We ran DFT (r2SCAN) on Nb2Cu [#140] (remark: without LO-TO splitting) and found that its top zone-centre optical mode is 306 cm^-1. We ran PET-MAD-S 1.6 (machine-learned potential) on Mg3Hg2ZnS6 [#156] (remark: without LO-TO splitting) and found that its top zone-centre optical mode is 404 cm^-1. We ran DFT-PBEsol on Na2SbO3F [I4mm] (remark: without LO-TO splitting) and found that its top zone-centre optical mode is 733 cm^-1. We ran r2SCAN+D4 on Rb4OSe [#123] (remark: without LO-TO splitting) and found that its top zone-centre optical mode is 200 cm^-1. When Zr2RuAl3 [#166] is calculated with PET-OMAD-S (machine-learned potential) (remark: without LO-TO splitting), the top zone-centre optical mode is 457 cm^-1. We ran r2SCAN+D3(BJ) on SbO2At [Cmcm] (-1% biaxial strain in the (001) plane) (remark: without LO-TO splitting) and found that its top zone-centre optical mode is 752 cm^-1. When HgZnSe2 [P-4m2] is calculated with DFT (LDA) (remark: without LO-TO splitting), the top zone-centre optical mode is 221 cm^-1. When InGa2N2As [P3m1] (at 10 GPa) is calculated with PET-OMat-S (machine-learned potential) (remark: without LO-TO splitting), the top zone-centre optical mode is 657 cm^-1. We ran PET-OMat-S (machine-learned potential) on Nb8Ag [I4/mmm] (+1% biaxial strain in the (001) plane, other dimensions held) (remark: without LO-TO splitting) and found that its top zone-centre optical mode is 203 cm^-1. We ran DFT (r2SCAN) on ordered MgS0.4Te0.6 [#119] (under +1.8% shear between [110] and [001]) (remark: without LO-TO splitting) and found that its top zone-centre optical mode is 329 cm^-1. We ran MACE-MPA-0 (machine-learned potential) on VAuGa [#189] (remark: not the ground state; doubtful: it relaxed to a cell whose proportions differ from the given one's by over 8%; without LO-TO splitting) and found that its top zone-centre optical mode is 179 cm^-1. We ran DFT (r2SCAN) on TaAs [#109] (+0.5% uniaxial deformation along [001]) (remark: without LO-TO splitting) and found that its top zone-centre optical mode is 257 cm^-1. In the lab, TaAs (I41md) shows a highest zone-centre phonon of 261 cm⁻¹ (at room temperature, by polarised Raman scattering, on a single crystal). We ran rigid-ion Morse (force field) on ilmenite NiTiO3 [#148] (ε = +4.5% along [1-100], all other strain components zero) (remark: not the ground state; without LO-TO splitting) and found that its top zone-centre optical mode is 771 cm^-1. As measured, unstrained NiTiO3 (R-3) has a highest zone-centre phonon of 705 cm⁻¹ (powder, Raman spectroscopy). We ran hybrid DFT (HSE06) on B2Al4N5P [#156] (remark: without LO-TO splitting) and found that its top zone-centre optical mode is 1145 cm^-1. When CaSiSeO6 [#149] (same cell size and shape as CaGeSeO6) is calculated with DFT (r2SCAN) (remark: without LO-TO splitting), the top zone-centre optical mode is 758 cm^-1. We ran PET-MAD-S 1.6 (machine-learned potential) on LiScRhP [#216] (remark: without LO-TO splitting) and found that its top zone-centre optical mode is 370 cm^-1.